First-principles data

crystal	symmetry	system	functional	remark	result	measured
AlTiCN	No. 123	-	PET-OMat-S (machine-learned potential)	-	heat of formation -0.9 eV atom⁻¹	-
GeSiAs2Cl2	No. 5	+1.5% (001) biaxial strain	PBE+D3	-	calculated direct band gap 1.266 eV	-
Mn5Fe5B4Si2	No. 8	-1% (001) biaxial strain	DFT-PBEsol	-	mean density of states in a window of roughly ±0.4 eV centred on EF 0.860 states/eV per atom; DOS spin polarization near EF -5.03 %; maximum spin magnetic moment on a single atom 1.794 μ_B; energy relative to the unstrained structure 2.567 meV per atom; average of the two in-plane principal stresses (tension taken as positive) -4.087 GPa	-
NaNbNCl	No. 187	-	DFT (r2SCAN)	doubtful: the k-mesh, or the interpolation on it, may be too coarse	mean density of states in a window of roughly ±0.2 eV centred on EF 0.475 states/eV per atom	-
HfMoWTiO8	Pmmm	-	LAK	-	calculated VBM–CBM gap 0.0 eV	-
Tl8WSSe6	No. 156	-	PET-OMAD-S (machine-learned potential)	doubtful: it includes the strain energy of another functional's geometry	heat of formation 0.1 eV atom⁻¹	-
AlInGa6Sb8	No. 216	-	PET-MAD-S 1.6 (machine-learned potential)	-	V/N 30 Å3/atom	-
PbSrCrBiSe6	No. 216	-	DFT-PBE	-	mean density of states in a window of roughly ±0.2 eV centred on EF 0.829 states/eV per atom; DOS spin polarization near EF 44.12 %; maximum spin magnetic moment on a single atom 2.575 μ_B	-
t-hafnium oxide	-	-	DFT (LDA)	-	a 3.527 Å; unit-cell edge length c 5.075 Å; mass density 11.07 g/cm3; average nearest-neighbor distance 2.051 Å; minimum first-shell coordination distance d_min of O 2.051 Å; longest O bond length in the first coordination shell 2.537 Å	HfO2 (phase not stated): density = 10.1 g/cm³
Ni2InSb	No. 51	uniaxial strain ∥ [001]: +1%	DFT-PBE	-	mean density of states in a window of roughly ±0.2 eV centred on EF 0.465 states/eV per atom; energy relative to the unstrained structure 0.614 meV per atom; uniaxial stress (tension positive) 1.021 GPa	-
ZrMoN2	No. 187	-0.5% (0001) biaxial strain	vdW-DF-cx	without LO-TO splitting	top zone-centre optical mode 639 1/cm	-
CdZnTe2	No. 156	-	PET-OMat-S (machine-learned potential)	-	Voigt–Reuss–Hill shear modulus 16.55 GPa; VRH Young's modulus 43.25 GPa; elastic tensor component C11 58.84 GPa; elastic tensor component C12 28.91 GPa; elastic tensor component C13 21.22 GPa; elastic tensor component C33 75.87 GPa	-
Ba2ZrHfO6	Fm-3m	-	PBE+rVV10L	-	CBM effective mass 0.49 m_0	-
GaHg	No. 198	-	DFT-PBE	-	V/N 23 Å3/atom	-
Pt4Pd	No. 166	-	PET-MAD-S 1.6 (machine-learned potential)	-	bulk modulus B 205 GPa	-
Mn (manganese)	No. 229	-	DFT-PBE	not the ground state	bulk modulus B 242 GPa	Mn (I-43m): bulk modulus = 118 GPa (293 K)
rocksalt strontium oxide	No. 225	-	DFT-PBE	-	V/N 17 Å3/atom	volume = 17.01 Å³/atom (diffraction)
BaSrZrTiO6	Pmmm	at 4 GPa	DFT-PBE	-	hole eff. mass (directional harmonic avg.) 1.266 m_0	-
GeSb2Te4 (GST124)	-	2D sheet	HSE03	-	calculated VBM–CBM gap 0.5 eV	-
TaNb2Ru9	No. 65	-0.8% (100) biaxial strain	DFT (r2SCAN)	-	a 5.511 Å; unit-cell parameter b 16.31 Å; unit-cell edge length c 3.846 Å; mass density 12.26 g/cm3; average nearest-neighbor distance 2.717 Å; minimum first-shell coordination distance d_min of Nb 2.716 Å	-
SiGe	No. 160	-	revTPSS	doubtful: it includes the strain energy of another functional's geometry	heat of formation 0.0 eV atom⁻¹	-
HgZnSSe	No. 156	+1.6% (0001) biaxial strain	DFT-PBEsol	-	lowest ω_opt(Γ) (< 0 if imaginary) 18.92 1/cm	-
MgZnO2	No. 8	ordering with Cm symmetry, 50% of pairs unlike	WC	-	energy relative to the Cm ordering with 56% unlike pairs 0.608 meV per atom	-
CsAg4Se3	No. 123	-	RPBE	doubtful: it includes the strain energy of another functional's geometry	heat of formation -0.2 eV atom⁻¹	-
In3Ga2P3As2	No. 44	-	DFT-PBE	doubtful: the gap is so narrow that the bands may be crossed or inverted	calculated direct band gap 0.034 eV	-
tetragonal BaTiO3	P4mm	+1% biaxial strain in the (001) plane, other dimensions held	DFT-PBEsol	-	calculated VBM–CBM gap 1.7 eV	unstrained BaTiO3 (P4mm): band gap = 3.05 eV (ceramic, 298 K)
CoCuTe4	No. 14	-1.5% (001) biaxial strain	PET-OMAD-S (machine-learned potential)	-	V/N 21 Å3/atom	-
PbCO4	P4/nbm	-	DFT-PBE	-	V/N 12 Å3/atom	-
RuWN2	R-3m	-	DFT-PBEsol	-	mass density 13.35 g/cm3; average nearest-neighbor distance 2.140 Å; a 3.179 Å; unit-cell edge length c 13.35 Å; average distance from the Ru site to its 6 nearest neighbors 2.135 Å	-
ZrNbN2	No. 187	-	DFT (r2SCAN)	-	V/N 11 Å3/atom	-
K2NiF4-type Ca2SiO4	I4/mmm	+1% biaxial strain in the (110) plane	vdW-DF-cx	doubtful	hole eff. mass (directional harmonic avg.) 1.108 m_0	-
SbY3O6	R3	-	SevenNet-l3i5+D3(BJ) (machine-learned potential)	-	bulk modulus B 98 GPa	-